Computed values

With rVV10, we obtain for monoclinic CCl2OS [P21/c] a lattice parameter a of 5.859 Å, a b-axis lattice constant of 10.39 Å, a lattice parameter c of 6.943 Å, a density ρ of 2.077 g/cc, a mean nearest-neighbour distance of 1.602 Å and an interaxial angle β in the conventional cell of 97.68 deg. When it is measured, a = 6.034, b = 10.311, c = 7.226 Å (single crystal, 130 K, single-crystal X-ray diffraction, on the paper's own axes). Calculations on tetragonal PbGeAs2 [I-42d] with r²SCAN yield a lattice parameter a of 6.997 Å, a lattice parameter c of 8.676 Å, a density ρ of 6.719 g/cc and a mean nearest-neighbour distance of 2.577 Å.